Computed values

Formula	Space group	Case	Theory	Remark	Result	expt.
RbFeI3	P63/mmc	spins parallel	r2SCAN	-	maximum local spin moment 3.372 Bohr magnetons	-
tetragonal CoPt₂Ni₉	P4/mmm	ε_[100] = +1.6%, uniaxial	PBEsol	-	magnetization M 0.68 Bohr magnetons per atom	-
tetragonal Sc₃ZrNi₂	P4/mmm	-	MACE-MPA-0 (machine-learned potential)	-	heat of formation -0.32 eV per atom	-
monoclinic Ba₂LaIrO₆	C2/m	-	BEEF-vdW	-	magnetization M 0.20 Bohr magnetons per atom	-
Pd6SbTe2	I4mm	-	PBEsol	-	electronic DOS in a window of about ±0.2 eV centered on the Fermi energy 0.580 states/eV per atom	-
trigonal SrScAg₂Ga₂	P-3m1	-	r²SCAN+rVV10	-	heat of formation -0.47 eV per atom	-
monoclinic SrCaSnPbTe₄	P2/m	ε_[010] = +3%, uniaxial	r2SCAN	-	volume 35.2 Å³ per atom	-
orthorhombic In₂GaAlN₄	Imm2	-	r2SCAN	-	hole conductivity effective mass (directional harmonic mean) 0.727 m0	-
tetragonal TaPd₂Au	I4/mmm	-	PET-OMat-S (machine-learned potential)	-	volume 16.2 Å³ per atom	-
monoclinic Pd₄Cu₃Sn₂	C2/m	-	optB88-vdW	-	electronic DOS in a window of about ±0.2 eV centered on the Fermi energy 0.283 states/eV per atom	-
orthorhombic ScZnAlSn	Pmmm	-	revTPSS	-	calculated energy gap 0.00 eV	-
rhombohedral WTe₂F	R-3m	-	r2SCAN	-	electronic DOS in a window of about ±0.2 eV centered on the Fermi energy 0.498 states/eV per atom; mean Fermi speed 4.452 10⁵ m/s	-
trigonal Ta₃W₂Mo₄	P-3m1	-	optB88-vdW	doubtful: it includes the strain energy of another functional's geometry	heat of formation -0.13 eV per atom	-
monoclinic C₄H₃N₃	Pc	ε_[001] = +3%, uniaxial	HSE06+D3	-	volume 11.0 Å³ per atom	unstrained C4H3N3 (Pc): volume = 10.74 Å³/atom (158 K, diffraction)
triclinic C₁₈H₁₄O₂S₂	P-1	-	r²SCAN+D3(BJ)	-	heat of formation -0.09 eV per atom	-
rhombohedral CdZn₆Se₇	R3m	-	r²SCAN+SOC	-	calculated minimum direct band gap 1.313 eV	-